First-principles data

[HSE06@PBE] Cs2Au2Br5Cl in Fmm2, -3% biaxial strain in the (001) plane (remark: doubtful: the step to a band edge, which was taken from another method's bands, may not hold here): computed band gap E_g = 0.8 eV
[PET-OMat-S (machine-learned potential)] CsSnI2Br perovskite in P4/mmm, No. 123, -2% [100] uniaxial strain: average volume per atom = 46 Å³ per atom
[PBEsol] Ba3ZrTi2O9 in P4/mmm, No. 123, ε_biax = -2.4% in the (001) plane: computed band gap E_g = 1.9 eV
[PBE+D3(BJ)] InBiNF in P3m1, No. 156: average volume per atom = 19 Å³ per atom
[PBEsol] hcp Mg in P63/mmc: average volume per atom = 22 Å³ per atom; vs experimental value: volume = 23.79 Å³/atom (diffraction)
[PET-OMat-S (machine-learned potential)] MgCuF4 in Cmmm, No. 65: average volume per atom = 12 Å³ per atom
[PET-MAD-S 1.6 (machine-learned potential)] InBSb2 in R3m, No. 160: Hill shear modulus = 28.55 GPa, VRH Young's modulus = 72.59 GPa, elastic modulus C11 = 77.82 GPa, elastic modulus C12 = 23.89 GPa, elastic modulus C13 = 40.71 GPa, elastic modulus C33 = 137.0 GPa
[PBE] K2NaMnF6 in I4/mmm, No. 139, ε_biax = -2.4% in the (001) plane: average volume per atom = 15 Å³ per atom
[PBEsol+D3] Cd3H4O5 in P-3m1, No. 164: ΔE_f = -1.3 eV atom⁻¹
[PET-OMAD-S+D3(BJ) (machine-learned potential)] tetragonal SiS2 in I-42d: average volume per atom = 20 Å³ per atom; vs experimental value: volume = 21.34 Å³/atom (diffraction)
[r²SCAN] ZnCd3S4 in P1: length of lattice vector a = 4.060 Å, b lattice parameter = 7.065 Å, lattice constant c = 7.799 Å, mass per unit volume = 4.613 g/cm^3, mean distance to the closest neighbouring atom = 2.441 Å
[PBE+rVV10L] stannite CuZn2GaS4, -1% [001] uniaxial strain: effective mass of electrons = 0.16 m0
[r²SCAN] Cs2Li3CoO4 in Ibam, No. 72: computed band gap on the k-point mesh, which may exceed the true gap (0 if below 0.1 eV) = 0.83 eV
[PBE] GeTiO3 in I4/m, No. 87, P = 0.5 GPa: effective mass of electrons = 0.84 m0
[r²SCAN] Ti3MoSi3Ge in Pm, No. 6, -3% uniaxial deformation along [100], cell otherwise fixed: N(E) within ~0.2 eV of E_F = 0.510 states/eV per atom, energy relative to the unstrained structure = 8.444 meV/atom, applied uniaxial stress (σ > 0 for tension) = -6.152 GPa
[PBE] Al3GaO6 in Cm, No. 8, ε_biax = +3% in the (010) plane: longest O–X distance (X = first-shell neighbor) = 2.115 Å, relative change in the (010) interplanar spacing = -1.302 %
[GW (G0W0@PBE)] lonsdaleite (C) in P63/mmc, No. 194, ε_biax = -0.8% in the (0001) plane: computed E_g (direct) = 6.778 eV; vs experimental value: unstrained C (Fd-3m): smallest direct gap = 7.3 eV (ultraviolet reflectance with Kramers-Kronig analysis)
[PBEsol] Fe2CoNi in P4mm, No. 99, +4.5% [110] uniaxial strain: net magnetic moment μ = 1.9 μ_B/atom
[MACE-MPA-0 (machine-learned potential)] KBa4Sb3O in I4/mcm, No. 140, +2% [001] uniaxial strain: average volume per atom = 37 Å³ per atom
[PET-OMat-S (machine-learned potential)] BaSrHf2Pt4Bi4 in R3m, No. 160: average volume per atom = 28 Å³ per atom
[rigid-ion Morse (force field)] Li2O in Fm-3m, +3.6% biaxial strain in the (001) plane: lowest optical phonon frequency at Γ (imaginary shown as negative) = 438.7 cm⁻¹
[PBEsol] theta-TaN in P-6m2, No. 187, +3.6% uniaxial deformation along [0001], cell otherwise fixed: N(E) within ~0.2 eV of E_F = 0.032 states/eV per atom, energy relative to the unstrained structure = 34.42 meV/atom, applied uniaxial stress (σ > 0 for tension) = 27.84 GPa
[LDA] Ag2CuAl in P3m1, No. 156, +1.6% [11-20] uniaxial strain: computed band gap E_g = 0.0 eV
[PBE] Ba2ZrTiO6 in P4/mmm, +2% biaxial strain in the (001) plane: mean in-plane stress (negative in compression) = 5.764 GPa
[PBE+D3(BJ)] TaVO5 in P21/m, No. 11, under +3.6% shear between [100] and [010]: shortest O–neighbor distance in the first coordination shell = 1.584 Å
[GW (G0W0@PBE)] BiAlO3 in P4mm: computed E_g (direct) = 3.325 eV
[r²SCAN+rVV10] 2H-MoTe2, +1.2% [1-100] uniaxial strain: computed band gap E_g = 0.8 eV; vs experimental value: unstrained MoTe2 (2H, P63/mmc): band gap = 0.88 eV (300 K, infrared measurement at ambient conditions)
[PET-OMAD-S (machine-learned potential)] Sc5GaN6 in P-6m2, No. 187: ΔE_f = -1.7 eV atom⁻¹
[rev-vdW-DF2] ZrSiGe2 in P3m1, No. 156: computed band gap E_g = 0.0 eV
[PBEsol] TaPtSi in F-43m, on the lattice of TaNiSi: mean distance to the closest neighbouring atom = 2.430 Å, mean distance between the platinum site and the 8 closest atoms = 2.430 Å
[SevenNet-l3i5 (machine-learned potential)] NaAu2N in P4/mmm, No. 123 (remark: without LO-TO splitting): highest Γ-point phonon frequency = 588 cm⁻¹
[PBE] Ni2Cu3Al3 in P4mm, at 15 GPa: computed band gap E_g = 0.0 eV